DFT results

Compound  Space group  Case  Functional  Calculated minimum direct energy gap [eV]  experimental value
ordered Al0.6Ga0.4As0.6Sb0.4  R3m  -  HSEsol  0.515  -
gamma-aluminum trihydride  -  +2% [100] uniaxial strain, lateral dimensions fixed  DFT (PBEsol)  3.070  unstrained AlH3 (R-3c): optical gap 3.72 eV (powder, UV-vis diffuse reflectance absorption edge)
HfSSe  P3m1  -1% [11-20] uniaxial strain  PBE+D3(BJ)  1.456  -
Ba2TiSnO6  P4/mmm  -  hybrid DFT (HSE06)  3.279  -
SnPtS4  P3m1  -  HSE06@PBE  1.963  -
Tl6SiGeF14  Cmmm  at 6 GPa  HSE06@PBE  4.342  -
YLu3Ni4Sb4  P-43m  under 3 GPa  optB88-vdW  0.283  -
Ga2Al3P2As3  Imm2  -2% biaxial strain in the (100) plane  HSE06@PBE  1.973  -